orthorhombic MgGeN2 (space group Pna21) was studied in r²SCAN+rVV10, where its computed E<sub>gap</sub> equals 3.29 eV. Experimentally, MgGeN2 (Pna21) has a band gap of 4.28 eV (film, optical transmittance).
Within r²SCAN with HSE06 band edges, Pd on amorphous HfO2 (remark: a learned potential made the glass; doubtful) is found to have a barrier height Φ<sub>Bp</sub> of 2.93 eV.
Within r²SCAN, CdIn5Sn2O12 (space group R3) is found to have a misfit strain for the best simple symmetry-preserving match to SrTiO<sub>3</sub>(111) of 0.1 %.
Within r²SCAN+rVV10 with HSE06 band edges, CaO(100) [Fm-3m] on an AgInO<sub>2</sub>(01-12) [R-3m] substrate is found to have a valence band offset E<sub>v</sub>(CaO) − E<sub>v</sub>(AgInO<sub>2</sub>) of -0.468 eV and a conduction band offset E<sub>c</sub>(CaO) − E<sub>c</sub>(AgInO<sub>2</sub>) of 3.23 eV.
the GaSb<sub>0.875</sub>As<sub>0.125</sub>–AlAs heterointerface grown on In<sub>0.4375</sub>Ga<sub>0.5625</sub>As(001) was studied in HSE06 with spin–orbit coupling, where its conduction band offset E<sub>c</sub>(AlAs) − E<sub>c</sub>(GaSb0.875As0.125) equals -0.258 eV, its valence band offset E<sub>v</sub>(GaSb0.875As0.125) − E<sub>v</sub>(AlAs) equals 1.29 eV, its computed band gap E<sub>g</sub> of GaSb0.875As0.125 equals 0.678 eV and its computed band gap E<sub>g</sub> of AlAs equals 1.71 eV.
Within r²SCAN+rVV10 with HSE06 band edges, the Ti<sub>2</sub>GaN(0001) [P6<sub>3</sub>/mmc]/4H SiC(10-10) contact (remark: this method failed a lab check: a barrier's change between two metals on one substrate) is found to have a barrier height Φ<sub>Bn</sub> of 1.39 eV and a barrier height Φ<sub>Bp</sub> of 1.75 eV.
Within r²SCAN+rVV10 with HSE06 band edges, CsF(100) [Fm-3m] on a CuRhO<sub>2</sub>(01-12) [R-3m] substrate is found to have a valence band offset E<sub>v</sub>(CsF) − E<sub>v</sub>(CuRhO<sub>2</sub>) of -3.56 eV and a conduction band offset E<sub>c</sub>(CsF) − E<sub>c</sub>(CuRhO<sub>2</sub>) of 1.49 eV.
Fm-3m Co2FeSi(111) on Fm-3m CdF2(111) was studied in r²SCAN+rVV10 (remark: this method failed a lab check: work of separation), where its ideal work of separation (W<sub>sep</sub>) equals 1.58 J/m².
a MgAl<sub>2</sub>S<sub>4</sub>/SnSe<sub>2</sub> heterobilayer was studied in r²SCAN+rVV10 with HSE06 band edges (remark: this method failed a lab check: barrier for holes), where its valence band offset E<sub>v</sub>(SnSe<sub>2</sub>) − E<sub>v</sub>(MgAl<sub>2</sub>S<sub>4</sub>) equals -0.561 eV.
Within r²SCAN+rVV10, CsPbBr<sub>3</sub>(010) [Pnma] with a BN(100) [F-43m] overlayer is found to have an ideal work of separation (W<sub>sep</sub>) of 0.546 J/m², a closest atomic contact across the interface of 2.13 angstrom and an interface dipole barrier of -0.0264 eV.
the Mo/CdSe(10-10) interface was studied in r²SCAN with HSE06 band edges (remark: this method failed a lab check: a barrier's change between two contacts on one III–V crystal; this method failed a lab check: a barrier's change between two nitrides or other such compounds on Si or Ge), where its barrier height Φ<sub>Bn</sub> equals -0.456 eV and its barrier height Φ<sub>Bp</sub> equals 1.87 eV.
P63/mmc AuSn(10-11) on F-43m CdTe(100) was studied in r²SCAN+rVV10 (remark: this method failed a lab check: work of separation), where its ideal work of separation (W<sub>sep</sub>) equals 0.823 J/m².